{"compound": "zinc blende ZnO", "system": "+0.75% biaxial strain in the (001) plane", "method": "DFT-PBEsol", "transverse speed of sound in a polycrystal [km/s]": 2.617, "elastic Debye temperature [K]": 386.0, "lab value": "unstrained ZnO (P63mc): Debye temperature = 440 K (calorimetric, adiabatic calorimetry below 20 K); unstrained ZnO (zincite, P63mc): transverse speed of sound = 2.803 km/s (polycrystal, 298 K, 99% dense, ultrasonic interferometry)"}
{"compound": "cubic Rb4ClF3", "space_group": "Pm-3m", "method": "DFT-PBE", "shear modulus (Hill average) [GPa]": 10.82, "Young's modulus (Hill average) [GPa]": 27.46, "highest zone-centre vibration of the computed cell [cm⁻¹]": 201.9, "energy of mixing from RbCl and RbF in the Fm-3m structure [meV/atom]": 79.94, "Poisson's ratio (Hill average)": 0.269, "longitudinal speed of sound in a polycrystal [km/s]": 3.272}